Simulation summary

Crystal; Symmetry; Functional; Result; experiment
Rb2HgGa2Cl6; P-1; r²SCAN+rVV10; "electric field gradient V_zz at Rb 1.51 ×10²¹ V/m²; asymmetry parameter of the electric field gradient at Rb 0.44; Rb quadrupolar coupling constant C_Q (absolute value) 4.86 MHz; highest Rb NQR frequency 2.51 MHz; electric field gradient V_zz at Ga -10.3 ×10²¹ V/m²; asymmetry parameter of the electric field gradient at Ga 0.25"; -
SrAu2Ga5; C2/m; DFT-r2SCAN; "electric field gradient V_zz at Sr 4.20 ×10²¹ V/m²; asymmetry parameter of the electric field gradient at Sr 0.58; Sr quadrupolar coupling constant C_Q (absolute value) 31.0 MHz; highest Sr NQR frequency 5.02 MHz"; -
SrNi6As2 (strontium nickel arsenide); No. 123; DFT-r2SCAN; "electric field gradient V_zz at Sr -2.99 ×10²¹ V/m²; asymmetry parameter of the electric field gradient at Sr 0.00; Sr quadrupolar coupling constant C_Q (absolute value) 22.0 MHz; highest Sr NQR frequency 3.67 MHz; electric field gradient V_zz at As 5.43 ×10²¹ V/m²; asymmetry parameter of the electric field gradient at As 0.00"; -
GdSiTe3; No. 148; r²SCAN+rVV10; "electric field gradient V_zz at Gd -3.09 ×10²¹ V/m²; asymmetry parameter of the electric field gradient at Gd 0.01; Gd quadrupolar coupling constant C_Q (absolute value) 94.9 MHz; highest Gd NQR frequency 47.5 MHz; electric field gradient V_zz at Si -2.88 ×10²¹ V/m²; asymmetry parameter of the electric field gradient at Si 0.00"; -
rhombohedral BaTiO3; R3m; DFT-r2SCAN; "electric field gradient V_zz at Ba 0.51 ×10²¹ V/m²; asymmetry parameter of the electric field gradient at Ba 0.00; Ba quadrupolar coupling constant C_Q (absolute value) 2.90 MHz; highest Ba NQR frequency 1.45 MHz; electric field gradient V_zz at Ti 1.33 ×10²¹ V/m²; asymmetry parameter of the electric field gradient at Ti 0.00"; BaTiO3 (P4mm): quadrupole coupling 2.8 MHz (for Ba, for ¹³⁷Ba, at room temperature)
RaSr2CoO5 (radium strontium cobalt oxide); No. 140; r²SCAN+U; "electric field gradient V_zz at Ra -23.7 ×10²¹ V/m²; asymmetry parameter of the electric field gradient at Ra 0.00; electric field gradient V_zz at Sr -7.16 ×10²¹ V/m²; asymmetry parameter of the electric field gradient at Sr 0.43; Sr quadrupolar coupling constant C_Q (absolute value) 52.8 MHz; highest Sr NQR frequency 8.67 MHz"; -
intermetallic Hf2RuGa2; No. 127; DFT-r2SCAN; "electric field gradient V_zz at Hf -11.1 ×10²¹ V/m²; asymmetry parameter of the electric field gradient at Hf 0.62; Hf quadrupolar coupling constant C_Q (absolute value) 904 MHz; highest Hf NQR frequency 186 MHz; electric field gradient V_zz at Ru 11.2 ×10²¹ V/m²; asymmetry parameter of the electric field gradient at Ru 0.00"; -
HfFe4Au; F-43m; DFT-r2SCAN; "electric field gradient V_zz at Hf 0.00 ×10²¹ V/m²; electric field gradient V_zz at Fe -6.50 ×10²¹ V/m²; asymmetry parameter of the electric field gradient at Fe 0.00; electric field gradient V_zz at Au 0.00 ×10²¹ V/m²"; -